DFT results

Experimentally, C (graphite, P63/mmc) has a = 2.461, c = 6.709 Å (undoped, well-annealed natural graphite). Experimentally, unstrained C (hexagonal diamond (lonsdaleite, 2H), P63/mmc) has a density of 3.52 g/cm³ (theoretical density from lattice constants). At the rev-vdW-DF2 level, graphite (C) (P63/mmc) (+2.4% biaxial strain in the (0001) plane) shows a lattice constant a of 2.524 Å, a lattice constant c of 6.607 Å, a density of 2.188 g/cm³, a mean distance to the nearest neighbour of 1.457 Å, a shortest distance from C to its first shell of neighbours of 1.457 Å and a longest distance from C to its first shell of neighbours of 1.457 Å. Measurements on CsK2Sb (DO3 type, cubic, Fm-3m) at ambient pressure find a = 8.61 Å. According to GGA-PBEsol, CsK2Sb (Fm-3m) (at 6 GPa) has a lattice constant a of 7.886 Å, a density of 4.509 g/cm³, a mean distance to the nearest neighbour of 3.415 Å, a shortest distance from K to its first shell of neighbours of 3.415 Å, a longest distance from K to its first shell of neighbours of 3.415 Å and a change in volume of -21.65 %. In experiments on GaP (F-43m) at ambient pressure, a = 5.45 Å (300 K). In experiments on GaP (cubic, F-43m) at ambient pressure, the density is 4.138 g/cm³ (300 K). At the GGA-PBEsol level, GaP (under an applied pressure of 1.5 GPa) shows a lattice constant a of 5.405 Å, a density of 4.236 g/cm³, a mean distance to the nearest neighbour of 2.340 Å, a shortest distance from Ga to its first shell of neighbours of 2.340 Å, a longest distance from Ga to its first shell of neighbours of 2.340 Å and a change in volume of -1.669 %. According to GGA-PBEsol, GaAlP2 (P-4m2) has a lattice constant a of 3.860 Å, a lattice constant c of 5.451 Å, a density of 3.245 g/cm³ and a mean distance to the nearest neighbour of 2.362 Å. As measured, YAs (Fm-3m) has a = 5.786 Å (NaCl type) and a density of 5.59 g/cm³ (cubic). At the GGA-PBEsol level, rock-salt YAs (Fm-3m) shows a lattice constant a of 5.749 Å, a density of 5.728 g/cm³, a mean distance to the nearest neighbour of 2.874 Å, a shortest distance from Y to its first shell of neighbours of 2.874 Å and a longest distance from Y to its first shell of neighbours of 2.874 Å. Experimentally, unstrained Li2CaGeO4 (I-42m) has a = 5.141, c = 6.595 Å. At the GGA-PBEsol level, Li$_{2}$CaGeO$_{4}$ (I-42m, No. 121) ((001) plane strained biaxially by +4.5%) shows a lattice constant a of 5.350 Å, a lattice constant c of 6.241 Å, a density of 3.543 g/cm³, a mean distance to the nearest neighbour of 1.933 Å, a shortest distance from O to its first shell of neighbours of 1.782 Å and a longest distance from O to its first shell of neighbours of 2.016 Å. At the GGA-PBEsol level, L11 NiCu (R-3m, No. 166) shows a lattice constant a of 2.471 Å, a lattice constant c of 12.20 Å, a density of 9.440 g/cm³ and a mean distance to the nearest neighbour of 2.471 Å. In the lab, SrSe (Fm-3m) at ambient pressure shows a density of 4.54 g/cm³. In the lab, SrSe (rock salt, Fm-3m) at ambient pressure shows a = 6.246 Å. At the GGA-PBEsol level, NaCl-type SrSe (under an applied pressure of 4 GPa) shows a lattice constant a of 6.038 Å, a density of 5.026 g/cm³, a mean distance to the nearest neighbour of 3.019 Å, a shortest distance from Se to its first shell of neighbours of 3.019 Å, a longest distance from Se to its first shell of neighbours of 3.019 Å and a change in volume of -7.178 %. As measured, Ba2SnO4 (I4/mmm) has a = 4.143 Å (neutron powder diffraction). As measured, Ba2SnO4 (I4/mmm) has a density of 6.4 g/cm³ (nanostructure, experimental, nanocrystalline powder, hydrostatic in toluene). At the GGA-PBEsol level, Ruddlesden-Popper Ba$_{2}$SnO$_{4}$ shows a lattice constant a of 4.153 Å, a lattice constant c of 13.16 Å, a density of 6.691 g/cm³ and a mean distance to the nearest neighbour of 2.221 Å. Measurements on CdSe (P63mc) at ambient pressure find a density of 5.66 g/cm³. Measurements on CdSe (wurtzite, P63mc) at ambient pressure find a = 4.298, c = 7.015 Å (298 K). At the GGA-PBEsol level, wurtzite CdSe (under an applied pressure of 1.5 GPa) shows a lattice constant a of 4.269 Å, a lattice constant c of 6.971 Å, a density of 5.778 g/cm³, a mean distance to the nearest neighbour of 2.613 Å, a shortest distance from Cd to its first shell of neighbours of 2.613 Å and a longest distance from Cd to its first shell of neighbours of 2.617 Å. In experiments on unstrained ZrAs (α, TiAs type, P63/mmc), a = 3.804, c = 12.867 Å (298 K). According to GGA-PBEsol, TiP-type ZrAs ((0001) plane strained biaxially by +1%) has a lattice constant a of 3.819 Å, a lattice constant c of 12.71 Å, a density of 6.873 g/cm³, a mean distance to the nearest neighbour of 2.686 Å, a shortest distance from Zr to its first shell of neighbours of 2.653 Å and a longest distance from Zr to its first shell of neighbours of 2.785 Å. When unstrained H2CdO2 (CdI2 type, P-3m1) is measured, a = 3.48, c = 4.67 Å. When unstrained H2CdO2 (P-3m1) is measured, the density is 4.79 g/cm³ (given as specific gravity). At the PBE+D3(BJ) level, beta-H$_{2}$CdO$_{2}$ ((0001) plane strained biaxially by +2%) shows a lattice constant a of 3.612 Å, a lattice constant c of 4.497 Å, a density of 4.785 g/cm³, a mean distance to the nearest neighbour of 1.244 Å and a strain normal to the (0001) plane of -1.704 %. As measured, SrSnP (P4/nmm) has a = 4.345, c = 8.942 Å (NbCrN type). According to r²SCAN, SrSnP (P4/nmm, No. 129) has a lattice constant a of 4.378 Å, a lattice constant c of 8.985 Å, a density of 4.576 g/cm³ and a mean distance to the nearest neighbour of 2.661 Å. At the GGA-PBEsol level, Ti$_{2}$HfCN$_{2}$ (I4/mmm, No. 139) shows a lattice constant a of 3.101 Å, a lattice constant c of 12.92 Å, a density of 8.399 g/cm³ and a mean distance to the nearest neighbour of 2.110 Å. At the GGA-PBEsol level, half-Heusler TiPdGe (under an applied pressure of 10 GPa) shows a lattice constant a of 5.771 Å, a density of 7.841 g/cm³, a mean distance to the nearest neighbour of 2.499 Å, a shortest distance from Pd to its first shell of neighbours of 2.499 Å, a longest distance from Pd to its first shell of neighbours of 2.499 Å and a change in volume of -5.698 %. In experiments on HfNiSn (AgAsMg type, F-43m) at ambient pressure, the density is 10.5 g/cm³ (powder, X-ray density). In experiments on HfNiSn (F-43m) at ambient pressure, a = 6.083 Å (diffraction). According to GGA-PBEsol, HfNiSn half-Heusler (under an applied pressure of 12 GPa) has a lattice constant a of 5.890 Å, a density of 11.57 g/cm³, a mean distance to the nearest neighbour of 2.550 Å, a shortest distance from Hf to its first shell of neighbours of 2.550 Å, a longest distance from Hf to its first shell of neighbours of 2.550 Å and a change in volume of -6.999 %.